Computed values

crystal; symmetry; system; experiment; method; remark; result
Sc2RhGa; Fm-3m; -; -; r2SCAN meta-GGA; -; "ρ_calc 6.17 g/cm3; energy relative to competing phases 61 meV/atom; cohesive energy E_c 4.90 eV atom⁻¹; density of states at the Fermi energy 0.50 per eV per atom"
Cu2HgGeSe2S2; C2; -; -; r2SCAN meta-GGA; -; formation energy per atom -0.3 eV atom⁻¹
CoPt2Al4; R-3m; -; -; r2SCAN, from the optical spectrum; -; plasma frequency of the Drude term 4.06 eV
Ba3(BO3)2; R-3c; -; -; HSE06 hybrid DFT; -; theoretical E_g (direct) 6.07 eV
lithium titanium silicate (Li2TiSiO5); Pnma; -; Li2TiSiO5 (P4/nmm): static permittivity 9.89 (powder, microwave resonance with a network analyser); r2SCAN meta-GGA; -; low-frequency dielectric constant 10
GaVO4; I-4; -; -; r2SCAN meta-GGA; -; formation energy per atom -2.3 eV atom⁻¹
scheelite strontium tungstate(101); I4_1/a; -; -; r2SCAN meta-GGA; -; surface energy σ 0.7 J/m²
Ti5Ge2C3; R-3m; -; -; GGA-PBEsol; -; square-wire resistivity ρ (w = 8 nm, T = 300 K) 24.6 uOhm cm
MnCr2O8; P-1; -; -; r2SCAN+U; -; formation energy per atom -1.6 eV atom⁻¹
AgZn2InPo4(001); I-42m; -; -; r2SCAN meta-GGA; -; surface energy σ 0.3 J/m²
Cr8Re(211); I4/mmm; -; -; r2SCAN meta-GGA; -; surface energy σ 3.0 J/m²
Pt2Si3(20-21); P6_3/mmc; -; -; r2SCAN meta-GGA; -; surface energy σ 1.2 J/m²
popovite (Cu5O2(AsO4)2); -; temperature: 300; -; Boltzmann equation in PET-OMat, on a structure that the potential relaxed and DFT didn't; without scattering by spins; "κ_lat along the b axis at 300 K from the phonon Boltzmann equation with a machine-learned potential 2.64 W/(m K); c-axis lattice thermal conductivity at 300 K from the Boltzmann transport equation with a machine-learned potential 2.44 W/(m K)"
La5AsS4; I4/mmm; (001) surface; -; r2SCAN meta-GGA; -; E_vac − E_F 2.1 eV
Sr2CdAs2; Cmc2_1; -; -; r2SCAN meta-GGA; -; net magnetic moment μ 0.0 μ_B/atom
α-cristobalite SiO2; P41212; -; -; r2SCAN meta-GGA; -; phonon thermal conductivity κ_ph in the direction where it is highest, from the Boltzmann equation with r2SCAN at 300 K 4.72 W/(m K)